- YAlO3 (space group Pnma): PET-MAD, Reuss's bound at 300 K, on a structure that the potential relaxed and DFT didn't bulk modulus 191 GPa; vs experiment: bulk modulus = 192 GPa (isothermal equation of state from diffraction to 8.8 GPa)
- Cu2 O5 S2 Sc2 Sr3 (space group I4/mmm): BEEF-vdW lattice constant a 4.109 Å, lattice constant c 26.383 Å; vs experiment: a = 4.076, c = 25.985 Å (diffraction)
- kesterite Cu2ZnGeS4 (space group I-4): PBE0 lattice constant a 5.352 Å, lattice constant c 10.548 Å; vs experiment: a = 5.342, c = 10.51 Å (X-ray diffraction)
- orthorhombic Ag2CrO4: PBE0 calculated band gap 3.68 eV; vs experiment: band gap = 1.75 eV